{"compound": "trigonal C2SiTi", "space_group": "P3m1", "system": "neutral Ti on the Si site (site 2 of 2), under -1.5% of biaxial strain in the (0001) plane (on the ordered crystal's own axes), 32-atom cell", "method": "AM05", "calculated largest gap near E_F [eV]": 1.012, "calculated E_gap (HOMO-LUMO) [eV]": 1.012}
{"compound": "MoReS8W2", "system": "free-standing 2D crystal", "method": "PET-OMAD-S (machine-learned potential)", "maximum zone-centre vibrational frequency of the computational cell [cm-1]": 428.6}
{"compound": "orthorhombic LaN2OTa(110) surface", "space_group": "Fmmm", "system": "11.2 Å film", "method": "DFT-PBEsol", "IP [eV]": 4.80}
{"compound": "NbSi2C3", "space_group": "P3m1", "method": "MACE-MPA-0 (machine-learned potential)", "enthalpy of formation [eV per atom]": -0.05}
{"compound": "TaNb2V3N6", "space_group": "P-6m2", "system": "C substituting for N (next to 3 Nb and 3 Ta), 16.7% C", "method": "DFT-PBE", "unit-cell parameter a [Å]": 2.883, "lattice parameter c [Å]": 16.59, "average distance from the dopant site to its 6 nearest neighbors [Å]": 2.204, "ΔV_atom/V_atom [%]": 0.998}
{"compound": "trigonal SSeZr", "space_group": "P3m1", "system": "free-standing 2D crystal, 3 layers", "method": "PBE+D3(BJ)", "remark": "doubtful", "IP [eV]": 5.77}
{"compound": "monoclinic GeO12Si2Sn3", "space_group": "P2", "method": "DFT-PBE", "remark": "doubtful", "hole effective mass (harmonic mean over directions) [m₀]": 5.203}
{"compound": "Li2PdH4", "space_group": "I4/mmm", "system": "(101) surface, 11.0 Å film", "method": "DFT-PBEsol", "calculated E_g [eV]": 1.71}
{"compound": "trigonal Ge5Si", "space_group": "P3m1", "system": "substitutional P on the Si site (site 2 of 2), 1 in 6", "method": "DFT-PBEsol", "substitution energy [eV]": 0.37}
{"compound": "chalcopyrite As2SnZn", "method": "DFT-r2SCAN", "unit-cell parameter a [Å]": 5.864, "lattice parameter c [Å]": 11.77, "ρ_calc [g/cm3]": 5.481, "⟨d_NN⟩ [Å]": 2.505, "min. internuclear distance [Å]": 2.466, "measured": "a = 5.851, c = 11.703 Å (experimental value quoted from earlier work), density = 5.53 g/cm³ (298 K, pycnometry)"}
{"compound": "tetragonal C2TaV(110) surface", "space_group": "P4/mmm", "system": "4.3 Å film", "method": "DFT-PBEsol", "E_vac − E_F [eV]": 3.67}
{"compound": "rhombohedral C(10-11) surface", "space_group": "R-3", "system": "7.1 Å film, hydrogen-capped", "method": "DFT-PBEsol", "slab thickness between the outermost non-H nuclei [Å]": 6.223, "minimum interatomic distance excluding H atoms [Å]": 1.455}
{"compound": "monoclinic NbS4Se2W2", "space_group": "Cm", "system": "substitutional Cl on the S site (site 3 of 4), 8.33% Cl", "method": "r²SCAN+rVV10+SOC", "density of states N(E) averaged over approximately E_F ± 0.4 eV [states/eV per atom]": 0.209}
{"compound": "tetragonal CuRbTe(100) surface", "space_group": "P4/nmm", "system": "4.7 Å film", "method": "DFT-PBEsol", "IP [eV]": 2.42}
{"compound": "trigonal CdGeN2(11-20) surface", "space_group": "P3m1", "system": "6.6 Å film", "method": "DFT-PBEsol", "E_vac − E_CBM [eV]": 4.99}
{"compound": "rhombohedral ordered In0.5Ga0.5S0.5Se0.5", "space_group": "R3m", "system": "free-standing 2D crystal, 4 layers", "method": "PET-MAD-S 1.6+D3(BJ) (machine-learned potential)", "cleaving energy [J/m^2]": 0.32}
{"compound": "chalcopyrite CuGaSe2", "method": "DFT (LDA)", "unit-cell parameter a [Å]": 5.524, "lattice parameter c [Å]": 11.00, "ρ_calc [g/cm3]": 5.764, "⟨d_NN⟩ [Å]": 2.373, "min. internuclear distance [Å]": 2.357, "measured": "a = 5.61 Å (298 K), density = 5.56 g/cm³ (chalcopyrite)"}
{"compound": "rhombohedral ordered AlP0.5As0.5", "space_group": "R3m", "system": "neutral vacant Al site (next to 3 As and 1 P), under +1% of biaxial strain in the (0001) plane ({111} on the underlying cubic axes), 64-atom cell", "method": "DFT-PBEsol", "remark": "doubtful: the moment doesn't fit the electron count, so bands are partly filled on this k-mesh", "calculated largest gap near E_F [eV]": 0.942, "calculated E_gap (HOMO-LUMO) [eV]": 0.000}
{"compound": "β-AlF3", "system": "neutral vacant F site (site 4 of 4), 24-atom cell", "method": "DFT-PBE", "average nearest-neighbor outward relaxation at the defect site [Å]": -0.024, "maximum host-atom displacement [Å]": 0.083}
{"compound": "trigonal Te(0001) surface", "system": "9.9 Å film", "method": "DFT-PBE", "E_vac − E_F [eV]": 4.48, "measured": "Te (hexagonal, P3121): work function = 4.95 eV"}
{"compound": "wurtzite SZn(10-10) surface", "system": "9.8 Å film", "method": "PET-OMAD-S+D3(BJ) (machine-learned potential)", "specific surface energy [J/m^2]": 0.74}
{"compound": "Pb3SSeTe", "space_group": "P3m1", "system": "(11-20) surface, 8.6 Å film", "method": "DFT (LDA)", "specific surface energy [J/m^2]": 0.42}
{"compound": "monoclinic Al5InP6", "space_group": "Cm", "method": "revPBE+D3(BJ)", "remark": "doubtful: it includes the strain energy of another functional's geometry", "enthalpy of formation [eV per atom]": -0.46}
{"compound": "monoclinic LuO8Ta2Y", "space_group": "P2", "system": "neutral Lu self-interstitial, 24-atom cell", "method": "DFT-PBE", "maximum host-atom displacement [Å]": 0.495}
{"compound": "Pb3GeSe4", "space_group": "I4/mmm", "method": "DFT (LDA)", "Hill-averaged shear modulus G_H [GPa]": 36.56, "Young's modulus (Voigt–Reuss–Hill average) [GPa]": 91.58, "elastic stiffness constant C11 [GPa]": 157.8, "elastic stiffness constant C12 [GPa]": 13.04, "elastic stiffness constant C13 [GPa]": 12.25, "elastic stiffness constant C33 [GPa]": 164.0}
{"compound": "cubic SiTa2", "space_group": "Fm-3m", "system": "substitutional P on the Si site, 1 in 8", "method": "DFT-PBE", "substitution energy [eV]": -0.58}
{"compound": "HfMoCN", "space_group": "P3m1", "method": "DFT-r2SCAN", "unit-cell parameter a [Å]": 2.991, "lattice parameter c [Å]": 5.762}
{"compound": "HfZrC2", "space_group": "P-6m2", "system": "(11-20) surface, 5.0 Å film", "method": "DFT-PBEsol", "E_vac − E_F [eV]": 3.58}
{"compound": "wurtzite-derived N2SiZn(010) surface", "system": "9.5 Å film", "method": "DFT-HSE06", "E_vac − E_CBM [eV]": 3.15}
{"compound": "rhombohedral C2SiTa", "space_group": "R3m", "system": "substitutional N on the C site (next to 3 Si and 1 Ta), 1 in 14", "method": "DFT-PBEsol", "unit-cell parameter a [Å]": 3.170, "lattice parameter c [Å]": 16.64, "average distance from the dopant site to its 4 nearest neighbors [Å]": 1.972, "ΔV_atom/V_atom [%]": -0.814}
{"compound": "rhombohedral CNTiZr", "space_group": "R3m", "system": "substitutional Sn on the Zr site, 1 in 7", "method": "DFT-r2SCAN", "substitution energy [eV]": 6.06}
{"compound": "monoclinic AlInO3", "space_group": "C2/m", "method": "MACE-MPA-0 (machine-learned potential)", "frequency of the lowest Γ-point optical mode (negative values denote imaginary frequencies) [cm-1]": 78.75}